DFT results

According to PBEsol+DMFT, CdCu<sub>2</sub>O<sub>3</sub> (#59) has a calculated VBM–CBM gap of 1.9 eV.
According to HSE06, B1 SrO has a calculated VBM–CBM gap of 4.8 eV. Measurements on SrO (Fm-3m) find a band gap of 5.7 eV.
According to PBEsol, Ni<sub>4</sub>AlAs<sub>3</sub> (#187) has a calculated VBM–CBM gap of 0.0 eV.
At the MS0 level, Ga<sub>3</sub>P<sub>2</sub>As (#44) shows a calculated VBM–CBM gap of 1.8 eV.
At the mBEEF level, SrPb3S4 (R-3m) (+0.5% uniaxial strain along [1-100]) shows a calculated VBM–CBM gap of 1.4 eV.
According to PBEsol+SOC, FeIr<sub>3</sub> (#139) has a calculated VBM–CBM gap of 0.0 eV.
At the HSE06 level, BiAsO<sub>4</sub> (#88) shows a calculated VBM–CBM gap of 4.4 eV.
At the HSE12s+SOC level, Ti2NbSi2 (P4/mbm) (-3% uniaxial strain along [110]) shows a calculated VBM–CBM gap of 0.0 eV.